ordered CuBSTe0.5Se0.5 in C2, No. 5 by r²SCAN+SOC => volume 16.5 Å³/atom
YAlI in P-3m1 by vdW-DF2 => volume 32.0 Å³/atom
PdCuAsO in P4/nmm, No. 129, +1.5% isotropic strain within the (001) plane by r²SCAN => volume 16.7 Å³/atom
AlB2-type CrB2 in P6/mmm, +1% biaxial strain in the (0001) plane by GGA-PBEsol => volume 7.4 Å³/atom [experimental value: unstrained CrB2 (P6/mmm): volume 7.82 Å³/atom (diffraction)]
ordered Cd0.25Zn0.75S in I-42m, No. 121 by Stillinger-Weber (force field) => volume 21.0 Å³/atom
Ni3AgIn2Bi in Cm, No. 8 by MACE-MPA-0 (machine-learned potential) => volume 18.5 Å³/atom
NaCuC2 in P4/mmm, No. 123 by r²SCAN => volume 17.0 Å³/atom
Cs2Cu2HfSe4 in P1 by r²SCAN => volume 30.2 Å³/atom
SnCdTeSe in P4/mmm, No. 123, 2 GPa by CHGNet 0.3.0 (machine-learned potential) => volume 27.6 Å³/atom
NiPb4 in P3121, No. 152 by HSE => volume 25.8 Å³/atom
Au5Ag4 in I4/mmm, No. 139 by PET-MAD-S 1.6 (machine-learned potential) => volume 17.6 Å³/atom
C7H8Se in P21, No. 4, 2 GPa by r²SCAN+D3(BJ) => volume 9.2 Å³/atom
Zr2Ti2Ru3N7 in R3m, No. 160, -1.5% isotropic strain within the (0001) plane by PET-MAD-S 1.6 (machine-learned potential) => volume 10.1 Å³/atom
B4NP2As in P3m1, No. 156, 10 GPa by GGA-PBEsol => volume 10.2 Å³/atom
Si7Ge2Sn5 in R3m, No. 160 by PET-OMat-S (machine-learned potential) => volume 26.2 Å³/atom
LuPo in Fm-3m by vdW-DF => volume 32.5 Å³/atom [experimental value: volume 29.20 Å³/atom (diffraction)]
IrPt5Cu4 in P4/mmm, No. 123 by r²SCAN => volume 13.7 Å³/atom
Mo10B4AsP in I422, No. 97, -2% strain applied along the [100] axis by PET-OMAD-S (machine-learned potential) => volume 12.3 Å³/atom
Ru2NiSn in P4/mmm, No. 123 by r²SCAN => volume 14.3 Å³/atom
Ge-III, +1.5% isotropic strain within the (100) plane by GGA-PBEsol => volume 21.0 Å³/atom [experimental value: unstrained Ge (P43212): volume 20.45 Å³/atom (diffraction)]
Pb6SiSe8 in F-43m by MACE-MPA-0 (machine-learned potential) => volume 40.0 Å³/atom
ordered MgSe0.8Te0.2 in I4/m, No. 87 by PET-OMAD-S+D3(BJ) (machine-learned potential) => volume 20.4 Å³/atom
WTi3Se8 in P-6m2, No. 187 by vdW-DF2 => volume 24.7 Å³/atom
ordered V3Te0.5Se0.5 in P-3, No. 147 by GGA-PBEsol => volume 13.5 Å³/atom
Rb2PtF6 in P-3m1 by rev-vdW-DF2 => volume 16.5 Å³/atom
Cu2O in Pn-3m, No. 224 by HSE => volume 13.1 Å³/atom [experimental value: volume 12.97 Å³/atom (diffraction)]
Ag2CdSnSe3Te in Ama2, No. 40 by r²SCAN => volume 29.6 Å³/atom
Mg3S2Te in Immm, No. 71 by PET-OMAD-S (machine-learned potential) => volume 20.2 Å³/atom
SrMg3PbN4 in Cm, No. 8 by r²SCAN => volume 14.6 Å³/atom
Ni2Al in I4/mmm by HSE => volume 11.3 Å³/atom
Mg3PN3 in P63/mmc, No. 194, 4.5 GPa by PBEsol+D3(BJ) => volume 12.2 Å³/atom
HfFeCoIn in F-43m, No. 216 by LDA => volume 14.0 Å³/atom